NASICON-type MgTi₄P₆O₂₄ / r2SCAN / incompressibility: 113 GPa
Pd₆VMg (P4/mmm) / r2SCAN / incompressibility: 161 GPa
SnCoO₃ (R3c) / r2SCAN+U / incompressibility: 192 GPa
PdAg4Au (C2/m) / r2SCAN / incompressibility: 123 GPa
FeGeP₆ (C2/m) / r2SCAN / incompressibility: 117 GPa
kappa-Ga₂O₃ / r2SCAN / incompressibility: 201 GPa [lab value: Ga2O3 (C2/m): bulk modulus 182.6 GPa (single crystal, resonant ultrasound spectroscopy)]
Al₃Cu₂NiTiHf₂ (Amm2) / r2SCAN / incompressibility: 145 GPa
ullmannite-type IrBiTe / r2SCAN / incompressibility: 120 GPa
In₃LaTe₄ (R-3m) / r2SCAN+rVV10 / incompressibility: 36 GPa
ErPdGa (Pnma) / r2SCAN / incompressibility: 109 GPa
Ho2CoGe2 (C2/m) / r2SCAN / incompressibility: 99 GPa
InZn₆Ag (Pmm2) / r2SCAN / incompressibility: 65 GPa
ZnLi₂Si (P6₃/mmc) / r2SCAN / incompressibility: 50 GPa
AlGa₁₂Zn₃ (P-1) / r2SCAN / incompressibility: 63 GPa
Pt₆FeV (P4/mmm) / r2SCAN / incompressibility: 253 GPa
CdCu₂GeSe₃S (Cm) / r2SCAN / incompressibility: 67 GPa
NbCrScO₆ (P-31c) / r2SCAN+U / incompressibility: 185 GPa
Y₃SeS₂ (P-3m1) / r2SCAN / incompressibility: 94 GPa
CoBa₃Sb₂O₉ (P-3m1) / r2SCAN+U / incompressibility: 140 GPa
VLa₇O₇Se₅ (Cmcm) / r2SCAN / incompressibility: 77 GPa
C₁₂H₂₂Br₂ (C2/c) / r2SCAN+rVV10 / incompressibility: 12 GPa
HfMn3Pt12 (P4/mmm) / r2SCAN / incompressibility: 231 GPa
In₃Pt₂La (P6/mmm) / r2SCAN / incompressibility: 105 GPa
C₁₂H₁₂Cl₂CoN₂ (P-1) / r2SCAN+rVV10 / incompressibility: 16 GPa